Simulation summary

At the DFT (r2SCAN) level, cubic La1 O4 Pa3 (space group Pm-3m, No. 221) shows a K0 of 190 GPa. At the DFT (r2SCAN) level, pyrochlore Ca2Sb2O7 shows a mean atomic volume of 12.6 A^3/atom. As measured, it has a volume of 12.27 Å³/atom (diffraction). At the DFT (r2SCAN) level, monoclinic Ga2 O1 (space group P2_1/c, No. 14) shows a volumetric mass density of 5.39 g/cm^3, an energy above the convex hull of competing phases of 70 meV/atom, an atomisation energy per atom of 3.95 eV atom⁻¹ and a density of states at the Fermi energy of 0.11 per eV per atom. In the lab, Ga2 O1 (phase not stated) shows a density of 4.77 g/cm³. According to HSE06+D3, Bi2IrSe5 (space group P-1) has a formation enthalpy of -0.37 eV atom⁻¹. According to DFT (r2SCAN), double perovskite Ca2ScSbO6 has a shear modulus G of 95 GPa and a Young's modulus of 239 GPa. At the DFT (r2SCAN) level, triclinic Ba2 Te5 Ti2 (space group P-1, No. 2) shows a maximum on-site magnetic moment of 0.64 Bohr magnetons and a volume magnetization μ0M of 0.00 T. At the DFT (r2SCAN) level, orthorhombic S2 Sr1 Zn1 (space group Pnma, No. 62) shows a formation enthalpy of -1.66 eV atom⁻¹. According to r2SCAN+rVV10, monoclinic Al1 In1 N4 Sn3 (space group Pm, No. 6) has a mean atomic volume of 19.9 A^3/atom. At the r2SCAN+rVV10 level, monoclinic Ba1 Ge1 Pb1 (space group P2/m, No. 10) shows a shear modulus G of 23 GPa and a Young's modulus of 59 GPa. According to DFT (r2SCAN), monoclinic In5 Si2 (space group P2_1/m, No. 11) has a formation enthalpy of 0.01 eV atom⁻¹. At the DFT (r2SCAN) level, tetragonal In1 Li1 Se2 (space group P-4m2, No. 115) shows a magnetization M of 0.00 Bohr magnetons per atom. At the a photovoltaic cell's simulation (drift-diffusion, with HSE06's gap and AMSET on r2SCAN's bands) level, CdZnGe2P4 (space group I-4) (light: 520, lifetime: 1, gap: HSE06, bands: semilocal) shows an optical-to-electrical conversion efficiency under 520 nm laser irradiation of 50.6 %, an open-circuit voltage under 520 nm laser illumination of 1.42 V, an Isc per watt of incident laser power at 520 nm of 410 mA/W and a FF under 520 nm laser irradiation of 87 %. At the DFT (r2SCAN) level, orthorhombic Fe1 Ga1 Ti1 (space group Pnma, No. 62) shows a volumetric mass density of 6.67 g/cm^3, an atomisation energy per atom of 4.39 eV atom⁻¹ and a density of states at the Fermi energy of 0.568 per eV per atom. According to DFT (r2SCAN), the hexagonal Hf1 Mn3 Nb1 Zn1 (21-30) surface (space group P6_3mc, No. 186) has a surface energy γ of 2.16 J/m2. According to r2SCAN+rVV10, triclinic Bi2 O1 Ta2 (space group P1, No. 1) has a mean atomic volume of 23.1 A^3/atom. At the DFT (PBEsol) level, monoclinic Br2 Ca10 Cl2 Cs5 F21 (space group C2, No. 5) shows a volumetric mass density of 3.85 g/cm^3 and an energy above the convex hull of competing phases of 39 meV/atom.